DFT results

ZrNbSe3Te (#6), under biaxial strain of +3% in the (001) plane
functional: MS-PBEl
density of states within about 0.4 eV of the Fermi level: 0.558 states/eV per atom

CrAg5 (C2/m)
functional: LAK
density of states within about 0.4 eV of the Fermi level: 0.307 states/eV per atom
largest spin moment on one atom: 4.067 μB

Pt6CuSb (I4/mmm)
functional: HSEsol
density of states within about 0.4 eV of the Fermi level: 0.510 states/eV per atom

Sr2YScCu4Zn4 (#12)
functional: HISS
density of states within about 0.4 eV of the Fermi level: 0.620 states/eV per atom

NiGe4 (#152)
functional: r2SCAN
remark: doubtful: the average over energy may be far from the value at the Fermi level itself, and can even change the other way
density of states within about 0.4 eV of the Fermi level: 0.364 states/eV per atom

CoF2 (#205), magnetic configuration: parallel
functional: PBEsol
density of states within about 0.4 eV of the Fermi level: 1.158 states/eV per atom
spin polarisation near the Fermi level: -99.55 %
largest spin moment on one atom: 2.673 μB
measured: CoF2 (rutile, P42/mnm): ordered moment 2.57 μB (powder, for Co, neutron diffraction)

Pd3Au2Al (Cmmm), -3% biaxial strain in the (001) plane, other dimensions held
functional: PBEsol
density of states within about 0.4 eV of the Fermi level: 0.300 states/eV per atom
energy relative to the unstrained cell: 35.41 meV/atom
mean in-plane stress, positive in tension: -13.45 GPa

V5B6 (#65), (001) biaxial strain, ε_∥ = +2.4%, ε_⊥ = 0
functional: TM
density of states within about 0.4 eV of the Fermi level: 0.400 states/eV per atom

NbW3S4Se4 (#44), +1% [001] uniaxial strain
functional: vdW-DF-C09
density of states within about 0.4 eV of the Fermi level: 0.303 states/eV per atom

NbPdSi (#62), under biaxial strain of -2.4% in the (010) plane
functional: r2SCAN+SOC
remark: doubtful: the average over energy may be far from the value at the Fermi level itself, and can even change the other way
density of states within about 0.4 eV of the Fermi level: 0.528 states/eV per atom

La3Ni2S6 (#139), under biaxial strain of -2.4% in the (001) plane
functional: PBEsol
density of states within about 0.4 eV of the Fermi level: 0.525 states/eV per atom
energy relative to the unstrained cell: 13.68 meV/atom
mean in-plane stress, positive in tension: -4.109 GPa

Sr3MnN3 (#176), under biaxial strain of +1% in the (0001) plane
functional: r2SCAN
density of states within about 0.4 eV of the Fermi level: 0.385 states/eV per atom
largest spin moment on one atom: 1.394 μB
energy relative to the unstrained cell: -0.576 meV/atom
mean in-plane stress, positive in tension: 0.786 GPa

KRuO3 (Pm-3m)
functional: optB86b-vdW
density of states within about 0.4 eV of the Fermi level: 0.763 states/eV per atom

W3GaC2 (#194), under biaxial strain of -0.8% in the (0001) plane
functional: LDA
density of states within about 0.4 eV of the Fermi level: 0.609 states/eV per atom

W3ZrS7Te (#156), pressurized to 4 GPa
functional: r2SCAN+D3(BJ)
remark: doubtful: the average over energy may be far from the value at the Fermi level itself, and can even change the other way
density of states within about 0.4 eV of the Fermi level: 0.150 states/eV per atom

BaRuPtO6 (#162)
functional: r2SCAN
density of states within about 0.4 eV of the Fermi level: 0.601 states/eV per atom
energy relative to the P312 order: 36.65 meV/atom